Calculated properties

crystal & symmetry & system & functional & remark & result & expt. \\
\hline
Al$_{4}$P$_{2}$AsSb & #25 & +1.5% uniaxial strain along [001] & DFT (LDA) & - & calculated smallest direct gap 0.626 eV & - \\
Ni$_{4}$PdCuSn$_{2}$ intermetallic & #166 & - & PW91 & - & energy of formation -0.13 eV per atom & - \\
PbSiGe2 & R3m & -1% uniaxial strain along [1-100] & DFT (PBEsol) & - & mean transverse strain 0.280 % & - \\
ordered Sc$_{0.5}$Al$_{0.5}$N & #156 & at 4 GPa & PW91 & - & calculated band gap 3.22 eV & - \\
L10 PdZn & #123 & - & DFT (PBEsol) & - & volume 13.7 Å³ per atom & volume = 14.06 Å³/atom (diffraction) \\
InBi intermetallic & #194 & - & revPBE & - & volume 32.4 Å³ per atom & InBi (P4/nmm): volume = 29.88 Å³/atom (diffraction) \\
InAlPAs & P3m1 & - & GW (G0W0 from PBE) & - & calculated band gap 1.94 eV & - \\
titanium vanadium sulfide (TiVS$_{4}$) & #164 & - & DFT (PBE) & - & net moment 0.13 μB per atom & - \\
lanthanum antimonide (LaSb$_{2}$) & #64 & -1.2% biaxial strain in the (001) plane & DFT (PBEsol) & - & volume 29.2 Å³ per atom & - \\
ordered Hf$_{0.75}$Zr$_{0.25}$O$_{2}$ & #25 & +2.4% biaxial strain in the (100) plane & DFT (PBE) & doubtful & hole mass (harmonic mean over directions) 1.335 m_e & - \\
zincblende CuCl & #216 & +0.75% biaxial strain in the (110) plane & hybrid DFT (HSE06) & - & calculated band gap 2.32 eV & unstrained CuCl (F-43m): band gap = 3.3 eV (approximate) \\
CsCl-type LiAg & - & - & DFT (PBEsol) & doubtful & mean Fermi velocity 8.723 10⁵ m/s & - \\
potassium lead tin oxide (K$_{2}$PbSnO$_{3}$) & #5 & -1% biaxial strain in the (001) plane & DFT (PBEsol) & - & lattice constant a 11.63 Å; lattice constant b 8.270 Å; lattice constant c 8.331 Å; density 5.207 g/cm³; mean distance to the nearest neighbour 2.289 Å; shortest distance from K to its first shell of neighbours 2.765 Å & - \\
Li$_{3}$SI & #146 & - & PBE+D3(BJ) & - & lowest optical phonon at the zone centre (negative if imaginary) 39.59 cm⁻¹ & - \\
indium scandium manganese oxide (InScMn$_{2}$O$_{6}$) & #164 & -2.4% biaxial strain in the (0001) plane & DFT (LDA) & - & density of states within about 0.2 eV of the Fermi level 0.142 states/eV per atom; spin polarisation near the Fermi level -11.76 %; largest spin moment on one atom 3.555 μB & - \\
thallium tantalum oxide (TlTaO$_{4}$) & #36 & -0.8% biaxial strain in the (001) plane & MACE-MPA-0 (machine-learned potential) & - & volume 14.4 Å³ per atom & - \\
RuCo2NiSi8 & Cm & - & DFT (PBEsol) & - & energy of formation -0.49 eV per atom & - \\
ordered VS$_{1.5}$Se$_{0.5}$ & - & atomically thin sheet & DFT (r2SCAN) & doubtful & electron affinity 5.45 eV & - \\
HfZrSe4 & P-3m1 & +3.6% shear strain between [1-100] and [11-20] & optB88-vdW & - & energy relative to the unstrained cell 4.894 meV/atom; shear stress 1.697 GPa & - \\
arsenopyrite (FeAsS) & - & - & HSEsol & doubtful & calculated smallest direct gap 1.652 eV & band gap = 0.78 eV \\
ordered Ga$_{0.5}$Al$_{1.5}$S$_{3}$ & #146 & - & RPBE & - & mean electron mass 0.71 electron masses & - \\
CrAu$_{4}$ intermetallic & #87 & on the lattice of TiAu4 & DFT (PBE) & - & net moment 0.76 μB per atom & - \\
ordered Ti$_{1.5}$Zr$_{0.5}$N & #38 & at 15 GPa & DFT (PBEsol) & - & density of states within about 0.2 eV of the Fermi level 0.473 states/eV per atom & - \\
CdGeNBi & P3m1 & - & DFT (LDA) & - & calculated band gap 0.00 eV & - \\